formula & symmetry & system & theory & remark & result & experimental value \\
\hline
Al4C4Zr & P-3m1 & uniaxial strain ∥ [1-100]: -3% & PBEsol & - & average DOS within approximately ±0.4 eV of the Fermi level 0.120 states/eV per atom & - \\
W2MoCrC4 & Pmm2 & Pmm2 order with 22% unlike pairs & LDA & - & average DOS within approximately ±0.4 eV of the Fermi level 0.243 states/eV per atom & - \\
HfO8TaTi2 & Pmmm & +1% biaxial strain parallel to (001) & r²SCAN & doubtful: the run may have ended in a false, metastable or unconverged electronic or spin state & average DOS within approximately ±0.4 eV of the Fermi level 0.371 states/eV per atom; spin polarization near the Fermi level 51.47 %; E_strained − E_unstrained 4.163 meV per atom & - \\
AlB5N3P3 & Amm2 & at 6 gigapascals & PBE & doubtful & average DOS within approximately ±0.4 eV of the Fermi level 0.125 states/eV per atom & - \\
HfTi2VS8 & Pmmm & - & PBE & doubtful: the average over energy may be far from the value at the Fermi level itself, and can even change the other way & average DOS within approximately ±0.4 eV of the Fermi level 0.376 states/eV per atom; spin polarization near the Fermi level 56.97 % & - \\
Bi2LaLiO7 & I-4m2 & [100], [001] shear strain component = +5.4% & LDA & doubtful & average DOS within approximately ±0.4 eV of the Fermi level 0.117 states/eV per atom & - \\
MgO4Ti2 & Fd-3m & -0.8% biaxial strain parallel to (001) & GFN1-xTB (tight binding) & - & average DOS within approximately ±0.4 eV of the Fermi level 0.939 states/eV per atom; E_strained − E_unstrained 0.205 meV per atom; average in-plane stress (tensile positive) -0.624 GPa & - \\
Mn2Se4Zn & Fd-3m & uniaxial strain ∥ [001]: +1.5% & PBEsol & doubtful & average DOS within approximately ±0.4 eV of the Fermi level 0.516 states/eV per atom; spin polarization near the Fermi level 28.07 % & - \\
WNbSi4 & Cmme & - & LDA & - & average DOS within approximately ±0.4 eV of the Fermi level 0.258 states/eV per atom & - \\
TaWO4 & P-421m & +3% uniaxial strain along [100], other dimensions held & PBE & - & average DOS within approximately ±0.4 eV of the Fermi level 0.373 states/eV per atom & - \\
PdCuSn2 & P3m1 & - & PBE & - & average DOS within approximately ±0.4 eV of the Fermi level 0.390 states/eV per atom & - \\
MoO6Re & Cmmm & (100) in-plane biaxial strain of +1.5%, no out-of-plane cell relaxation & PBE & doubtful & average DOS within approximately ±0.4 eV of the Fermi level 0.228 states/eV per atom; E_strained − E_unstrained 9.599 meV per atom & - \\
C3Hf2Ti & P2/m & - & WC & - & average DOS within approximately ±0.4 eV of the Fermi level 0.151 states/eV per atom & - \\
NbP4 & P4/mmm & - & PW91 & - & average DOS within approximately ±0.4 eV of the Fermi level 0.389 states/eV per atom & - \\
C5Ge2Si4Sn3 & Cm & - & PBE & - & average DOS within approximately ±0.4 eV of the Fermi level 0.214 states/eV per atom & - \\
TiNiSi-type CoMnSi & - & - & PBEsol & - & average DOS within approximately ±0.4 eV of the Fermi level 0.702 states/eV per atom; spin polarization near the Fermi level -21.01 %; highest spin magnetic moment among all atomic sites 2.754 Bohr magnetons & ordered moment = 2.2 μB (powder, for Mn, neutron diffraction) \\
O8Ti3V & P-4m2 & at 5 gigapascals & RPBE & - & average DOS within approximately ±0.4 eV of the Fermi level 0.232 states/eV per atom; spin polarization near the Fermi level 91.63 %; highest spin magnetic moment among all atomic sites 0.955 Bohr magnetons & - \\
cupric fluoride & - & two-dimensional crystal, in the unit cell of AgF2 & PBEsol & doubtful & average DOS within approximately ±0.4 eV of the Fermi level 0.268 states/eV per atom & - \\
PbTiCSn & P3m1 & at 2 GPa & rev-vdW-DF2 & - & average DOS within approximately ±0.4 eV of the Fermi level 0.592 states/eV per atom & - \\
MoNbSe8W2 & Pmm2 & uniaxial strain ∥ [001]: -1.5% & LDA & doubtful & average DOS within approximately ±0.4 eV of the Fermi level 0.266 states/eV per atom & - \\
GeMoO5 & Pmn2_1 & uniaxial strain ∥ [010]: +1.5% & PBEsol & - & average DOS within approximately ±0.4 eV of the Fermi level 0.162 states/eV per atom; uniaxial tensile stress (negative in compression) 5.611 GPa & - \\
Nb3S7SeW & P3m1 & +1% biaxial strain parallel to (0001) & revTPSS & doubtful & average DOS within approximately ±0.4 eV of the Fermi level 0.526 states/eV per atom & - \\
GeSi3C3Sn & P3m1 & - & LAK & - & average DOS within approximately ±0.4 eV of the Fermi level 0.114 states/eV per atom & - \\
Al3C6Hf4 & P6_3/mmc & - & PBEsol & - & average DOS within approximately ±0.4 eV of the Fermi level 0.084 states/eV per atom & - \\